Computed values

Compound  Symmetry  System  Theory  Remark  Result  experiment
ordered Hf0.75Zr0.25S2  No. 164  2D slab, 1L  WC  -  hole conductivity effective mass (directional harmonic mean) 0.242 mₑ  -
orthorhombic GeS  No. 62  -  rev-vdW-DF2  -  volume per atom 20.9 A^3/atom  volume = 20.48 Å³/atom (diffraction)
ordered In0.5Ga0.5N (010) surface  No. 8  5.0 Å thin film  PW91  -  EA 4.58 eV  -
Pd4Se (001) surface  No. 114  8.5 Å thin film  r²SCAN+rVV10  -  density of states N(E) averaged over approximately EF ± 0.2 eV 0.696 states/eV per atom  -
Ta3MoW2N6  No. 143  -  DFT (PBEsol)  -  energy of mixing ΔE_mix (reference states: TaMoN2 and TaWN2, both in space group P-6) -1.753 meV atom⁻¹  -
LT-TiPtGe  -  neutral Ge antisite on the Pt site (GePt), 24-atom supercell, referenced to the pure elements  PET-OMat-S+D3(BJ) (machine-learned potential)  -  energy of formation 3.81 eV  -
FeB-type MnB (001) surface  No. 62  8.2 Å thin film  MACE-MPA-0 (machine-learned potential)  -  surface energy 3.00 J m⁻²  -
ordered Ta0.5Nb0.5S2  No. 10  2D slab, 2L  PBE+D3(BJ)  -  density of states N(E) averaged over approximately EF ± 0.2 eV 0.517 states/eV per atom  -
TiSiC2  No. 186  -  MACE-MPA-0 (machine-learned potential)  -  E_f -0.07 eV/atom  -
Y2ScGaAlN5  Cm  -  LAK  doubtful: it includes the strain energy of another functional's geometry  energy of mixing ΔE_mix (reference states: Y2Sc2AlN5 and Y2Ga2AlN5, both in space group Cm) 29.30 meV atom⁻¹  -
PdCoO2 delafossite (10-10) surface  -  4.1 Å thin film  DFT (PBE)  -  vacuum work function 5.75 eV  PdCoO2 (R-3m): work function = 7.8 eV (single crystal, (0001) face, scanning tunnelling microscopy)
Co  Fm-3m  (001) surface, 3.5 Å film  DFT (PBE)  -  magnetic moment per atom 1.78 μB/atom  -
ordered CdS0.5Se0.5 (11-20) surface  No. 160  8.4 Å thin film  PBE+D4  -  E_vac − E_VBM 5.82 eV  -
MnFe3 (010) surface  No. 65  6.0 Å thin film  DFT (PBE)  doubtful  surface energy 2.57 J m⁻²  -
Hf2ZrS6  No. 12  -  PBE+D3(BJ)  -  E_f -1.70 eV/atom  -
AuCu  -  film with its surfaces parallel to the (110) planes, roughly 10 Å in thickness, outermost Au sites occupied by Ga  DFT (PBE)  -  vacuum work function 4.36 eV  -
HfVO4  No. 65  -  DFT (PBEsol)  -  calculated Eg 0.00 eV  -
CrB-type VB (001) surface  -  5.9 Å thin film  DFT (PBEsol)  -  vacuum work function 4.06 eV  -
ordered In0.5Ga0.5Sb  No. 115  neutral Sb vacancy (VSb) (next to 2 Ga and 2 In), 24-atom supercell, referenced to the pure elements  r2SCAN meta-GGA  doubtful: it includes the strain energy of another functional's geometry  energy of formation 2.58 eV  -
SrHfSb2Te2  No. 99  -  r2SCAN meta-GGA  -  a 4.251 angstrom; cell length c 9.502 angstrom  -
VSSe  No. 156  2D slab, 4L  DFT (PBEsol)  -  density of states N(E) averaged over approximately EF ± 0.2 eV 0.789 states/eV per atom  -
NbC  F-43m  (110) surface, 5.1 Å film  DFT (PBE)  -  average nearest-neighbour interatomic distance 2.037 angstrom; slab thickness d between the centres of the outermost atoms 3.547 angstrom; shortest interatomic contact 2.018 angstrom  -
HfSnS4  No. 164  neutral Hf vacancy (VHf), 24-atom host supercell  HSE06 hybrid DFT  doubtful: the moment doesn't fit the electron count, so bands are partly filled on this k-mesh  calculated largest gap near EF 0.370 eV; calculated electronic gap between occupied and empty levels 0.000 eV; M_tot per cell 3 μ_B; maximum local spin moment 0.331 μ_B  -
Ta6Fe7  No. 166  -  r2SCAN meta-GGA  -  magnetic moment per atom 1.03 μB/atom  -
Al2Cu  -  (110) film, about 12 Å thick  MS2  -  vacuum work function 4.54 eV  -
NbRh (110) surface  No. 123  6.0 Å thin film  r2SCAN meta-GGA  -  vacuum work function 4.45 eV  -
MgZnSc2Al2O8  No. 44  -  rigid-ion Morse (force field)  -  aggregate shear-wave velocity VS 4.452 km s⁻¹; Debye temperature from elastic wave velocities 672.8 K  -
RbSbF6  No. 148  neutral F vacancy (VF), 24-atom host supercell  DFT (PBEsol)  doubtful  largest host-atom relaxation distance 0.267 angstrom  -
beta-Ge3N4 (0001) surface  No. 176  6.2 Å thin film  DFT-LDA  -  E_vac − E_VBM 6.46 eV  -
MgCuAl2  -  film with its surfaces parallel to the (001) planes, roughly 11 Å in thickness, outermost Al sites occupied by Tl  DFT (PBEsol)  -  vacuum work function 4.12 eV  -
cubic SrSnO3  No. 221  neutral Li in an interstitial position (Li_i), 40-atom supercell, referenced to the pure elements  DFT (PBE)  -  energy of formation 0.43 eV  -
FeSi-type CoSi (001) surface  -  6.6 Å thin film  DFT (PBE)  doubtful: it includes the strain energy of another functional's geometry  surface energy 1.89 J m⁻²  -